First-principles data

Experiment gives PbI2 (layered hexagonal, P-3m1) a highest zone-centre phonon of 94.1 cm⁻¹ (film, 300 K, Raman). 2H-lead diiodide (space group P-3m1) was studied in r2SCAN+rVV10 (remark: without LO-TO splitting), where its ω_max(Γ) equals 114 1/cm.

orthorhombic Tm2BaS4 (space group Pnma) was studied in r2SCAN+rVV10 (remark: without LO-TO splitting), where its ω_max(Γ) equals 335 1/cm.

Ba2NbSbO6 (space group Pmmn) was studied in DFT-r2SCAN (remark: has imaginary modes; without LO-TO splitting), where its ω_max(Γ) equals 802 1/cm.

orthorhombic gold monofluoride (space group Pnma) was studied in r2SCAN+rVV10 (remark: without LO-TO splitting), where its ω_max(Γ) equals 425 1/cm.

monoclinic C14H10HgN6S2 (space group C2/c) was studied in r2SCAN+rVV10 (remark: without LO-TO splitting), where its ω_max(Γ) equals 3221 1/cm.

Within r2SCAN+U, CoVO4 (space group Cmcm) (remark: without LO-TO splitting) is found to have an ω_max(Γ) of 968 1/cm.

monoclinic In2Ag2TeSe3 (space group C2) was studied in r2SCAN+rVV10 (remark: without LO-TO splitting), where its ω_max(Γ) equals 208 1/cm.

Within r2SCAN+U+rVV10, CrBr2 (space group C2/m) (remark: without LO-TO splitting) is found to have an ω_max(Γ) of 277 1/cm.

Within r2SCAN+rVV10, orthorhombic MnAg2GeSe4 (space group Pmn2_1) (remark: without LO-TO splitting) is found to have an ω_max(Γ) of 279 1/cm.

Within r2SCAN+rVV10, monoclinic SnBaSiSe4 (space group P2_1/m) (remark: has imaginary modes; without LO-TO splitting) is found to have an ω_max(Γ) of 434 1/cm.

Within DFT-r2SCAN, NdAuGe (space group P63mc) (remark: without LO-TO splitting) is found to have an ω_max(Γ) of 191 1/cm.

monoclinic Bi2Ba6SbP (space group P2_1/c) was studied in r2SCAN+rVV10 (remark: has imaginary modes; without LO-TO splitting), where its ω_max(Γ) equals 219 1/cm.